First-principles data

* Ba₄Ge₃S₉Cl₂ (space group P6₃, no. 173), on the r2SCAN+rVV10 structure: r2SCAN0 calculated band gap 4.73 eV; vs expt.: band gap = 2.91 eV (hexagonal)
* Sr₅Nb₄O₁₅ (space group P3̄c1, no. 165): r2SCAN+D4 calculated band gap 3.43 eV; vs expt.: optical gap = 4.04 eV (at an unstated temperature, from the onset of diffuse reflectance, on a powder)
* zinc-blende AlP (space group F-43m), on the r2SCAN structure: DD-r2SCANH calculated band gap 2.59 eV; vs expt.: band gap = 2.45 eV (zincblende, 298 K, indirect)
* Ba3ZnSb2O9 (space group P63/mmc): r2SCAN0 calculated band gap 5.65 eV
* Cu₃Mg(OH)₆Cl₂ (space group P3̄m1, no. 164): r2SCAN0 calculated band gap 5.47 eV
* D-type Er₂S₃, on the r2SCAN structure: HISS (remark: 4f levels left out) calculated band gap 2.72 eV; vs expt.: band gap = 2.58 eV (monoclinic, single crystal)
* PtAs₂ (space group Pa3̄, no. 205), on the r2SCAN structure: B3LYP calculated band gap 0.84 eV; vs expt.: band gap = 0.5 eV (ceramic, thermal gap, approximate, resistivity vs temperature)
* Na₂In₂SiS₆ (space group Cc, no. 9), on the r2SCAN structure: PBE0 calculated band gap 4.16 eV; vs expt.: band gap = 3.27 eV (monoclinic)
* HgCdSBr (space group Cmmm, no. 65): DFT (PBEsol) calculated band gap 0.00 eV; vs expt.: HgCdSBr (orthorhombic): band gap = 2.41 eV
* Na₂Ti₃O₇ (space group P2₁/m, no. 11): B3LYP calculated band gap 5.02 eV; vs expt.: optical gap = 3.7 eV (pristine, undoped, UV-vis diffuse reflectance)
* KTP-type TlTiO(PO₄): B3LYP calculated band gap 4.49 eV
* cubic FeV₂O₄: BEEF-vdW calculated band gap 0.00 eV
* chalcopyrite ZnSnP2 (space group I-42d): HSEsol calculated band gap 1.74 eV; vs expt.: band gap = 1.45 eV (chalcopyrite, 300 K, direct, undoped)
* RbPSe₆ (space group Pca2₁, no. 29), on the r2SCAN+rVV10 structure: hybrid DFT (HSE06) calculated band gap 2.68 eV
* La₂ZrS₅ (space group Pnma, no. 62): r2SCAN0 calculated band gap 2.77 eV
* scheelite-type KIO₄: HSE06, corrected for spin-orbit coupling calculated band gap 4.60 eV
* SrIn2As2 (space group P63/mmc): HSE06+D3 calculated band gap 0.47 eV
* FeOCl (space group Pmmn, no. 59), on the r2SCAN+U+rVV10 structure: LAK calculated band gap 1.67 eV; vs expt.: band gap = 1.9 eV
* CsSmCdSe₃ (space group Cmcm, no. 63), on the r2SCAN+rVV10 structure: CAM-B3LYP (remark: 4f levels left out) calculated band gap 5.62 eV; vs expt.: band gap = 2.45 eV (single crystal, (001) face)
* NdB₆ (space group Pm3̄m, no. 221): BEEF-vdW (remark: 4f levels left out) calculated band gap 0.00 eV
* Ca₄Al₆WO₁₆ (space group I4̄3m, no. 217): PBE+U calculated band gap 3.96 eV
* Na₂B₈O₁₃ (space group P2₁/c, no. 14): HSEsol calculated band gap 7.22 eV
* Pb₄FeSb₆S₁₄ (space group P2₁/c, no. 14): revPBE+D3 (remark: D3 may have made this false) calculated band gap 0.34 eV
* beta-GaS (space group P6₃/mmc, no. 194), on the r2SCAN+rVV10 structure: G₀W₀@r2SCAN calculated band gap 2.79 eV; vs expt.: band gap = 2.5 eV